Calculated properties

TiTe3 (titanium telluride) [P2_1/m] by r²SCAN+rVV10 -> volume 27.2 Å³/atom
GdGaO2 (gadolinium gallium oxide) [R-3m] by DFT-r2SCAN -> volume 16.0 Å³/atom
Re4Mn intermetallic [R-3m] by DFT-r2SCAN -> volume 14.6 Å³/atom
BaPd3Si5 [P63mc] by DFT-r2SCAN -> volume 18.0 Å³/atom
MnS2 (manganese sulfide) [P-3m1] by r²SCAN+rVV10 -> volume 18.2 Å³/atom [measured: MnS2 (Pa-3): volume 18.76 Å³/atom (diffraction)]
Li3BaHoO4 (lithium barium holmium oxide) [P2_1/m] by DFT-r2SCAN -> volume 13.8 Å³/atom
Ag5Au3Si2 (silver gold silicide) [Imma] by DFT-r2SCAN -> volume 18.0 Å³/atom
Zn2OSe [P41212] by r²SCAN+rVV10 -> volume 16.9 Å³/atom
CoMn2S3 [R-3m] by r²SCAN+rVV10 -> volume 16.1 Å³/atom
TiVO4(NO3) [P63mc] by r²SCAN+rVV10 -> volume 14.3 Å³/atom
CuPtFeCrW4 [P4/nmm] by DFT-r2SCAN -> volume 14.6 Å³/atom
ordered Cs0.8Rb0.2Au [P4/mmm] by DFT-r2SCAN -> volume 38.0 Å³/atom
Pt2TiGe (platinum titanium germanide) [Pnma] by DFT-r2SCAN -> volume 16.0 Å³/atom
Mo3SnSiN5 [P-3] by r²SCAN+rVV10 -> volume 13.0 Å³/atom
BaMgSn2Se6 (barium magnesium tin selenide) [Pccn], non-spin-polarized by DFT-r2SCAN -> volume 33.4 Å³/atom
Bi2MnO4 [P21/c] by DFT-r2SCAN -> volume 16.0 Å³/atom